trigonal ReNbSeTe3 [No. 156]; rVV10 (remark: without LO-TO splitting); highest phonon wavenumber at q = 0 (without LO–TO splitting) 258 cm-1
tetragonal SnZn2SiAs4 [No. 82]; DFT (PBEsol); ΔEf -0.16 eV/atom
monoclinic PbThRbCsS4 [No. 10]; MACE-MPA-0 (machine-learned potential); lowest q = 0 optical phonon frequency ν_opt (minus sign if imaginary) 38.26 cm-1
tetragonal ZnZr3Hf2 [No. 123]; DFT (PBEsol); calculated energy gap 0.00 eV
tetragonal MgCa2BaO [No. 123]; WC; calculated energy gap 0.00 eV
orthorhombic TiGeO4 [No. 65], -0.75% uniaxial strain along [001]; rigid-ion Morse (force field); atomic volume 9.9 Å³ per atom
tetragonal YLiSe2 [No. 123]; SCAN0; calculated minimum direct band gap 1.953 eV
monoclinic LiAuF4 (lithium tetrafluoroaurate) [No. 12]; DFT (PBEsol); atomic volume 13.2 Å³ per atom [observed: LiAuF4 (C2/c): volume 12.22 Å³/atom (diffraction)]
monoclinic Na2K2SiO4 [No. 12]; r2SCAN meta-GGA; atomic volume 13.5 Å³ per atom
triclinic Ga5InN4As2 [No. 1]; r2SCAN meta-GGA (remark: without LO-TO splitting); highest phonon wavenumber at q = 0 (without LO–TO splitting) 606 cm-1
rhombohedral FeLuO3 [No. 167]; r2SCAN meta-GGA; mass per unit volume 8.313 g cm⁻³; mean distance to the closest neighbouring atom 2.028 angstrom; a-axis length 5.464 angstrom; unit-cell parameter c 12.92 angstrom; mean bond length at the Lu site for 9-fold coordination 2.537 angstrom [observed: FeLuO3 (Pnma): density 8.46 g/cm³ (single crystal, X-ray density, X-ray diffraction)]
tetragonal Au3Ti2Mg [No. 123]; mBEEF (remark: doubtful); magnetic moment per atom 0.40 μ_B/atom
SrMgS2 [P4/mmm]; HSE06 hybrid DFT; calculated minimum direct band gap 2.572 eV; hole conductivity effective mass (directional harmonic mean) 0.458 m_0
rhombohedral SnGe2Sb2Te6 [No. 160]; MS-PBEl (remark: doubtful: it includes the strain energy of another functional's geometry); ΔEf -0.10 eV/atom
orthorhombic ZnMg2O3 [No. 71]; optB88-vdW; atomic volume 9.8 Å³ per atom
tetragonal Al4CuTi [No. 139]; DFT (PBEsol) (remark: without LO-TO splitting); highest phonon wavenumber at q = 0 (without LO–TO splitting) 412 cm-1